1. La4ZrSi2O12 [R-3, #148], -2.4% equibiaxial strain in (0001), other strain components zero: DFT-r2SCAN calculated smallest direct gap 4.376 eV
2. InGaSeS [P3m1, #156], under 2 GPa: DFT-HSE06 calculated smallest direct gap 1.537 eV
3. scandium gallium aluminum nitride ScGa2AlN4 [P-42m, #111], under 8 GPa: DFT-HSE06 calculated smallest direct gap 4.534 eV
4. gallium nitride GaN, under uniaxial strain of +1% in the [11-20] direction, other dimensions fixed: DFT-PBE calculated smallest direct gap 1.634 eV; vs measured: unstrained GaN (P63mc): band gap 3.39 eV (300 K)
5. TiSnTeSSe2, 2D form: DFT-HSE06 (remark: doubtful: the step to a band edge, which was taken from another method's bands, may not hold here) calculated smallest direct gap 0.523 eV
6. BaSc2HfO6 [P4/mmm]: DFT-HSE06 calculated smallest direct gap 3.028 eV
7. InSbTe3 [Cm, #8], under 1 GPa: revPBE (remark: doubtful: the gap is so narrow that the bands may be crossed or inverted) calculated smallest direct gap 0.614 eV
8. gallium aluminum oxide Ga3AlO6 [Cm, #8], ε_biax = -1.6% in the (001) plane: HSE06@PBE calculated smallest direct gap 4.889 eV; vs measured: Al0.5Ga1.5O3 (alloy, monoclinic beta, C2/m): band gap 5.15 eV (film, XPS energy loss onset)